DFT results

WO₃ (R3̄c)
functional: DFT (PBEsol)
remark: doubtful: two programs disagree under PBEsol
V/N: 14 Å3/atom
measured: WO3 (P21/c): volume 13.22 Å³/atom (diffraction)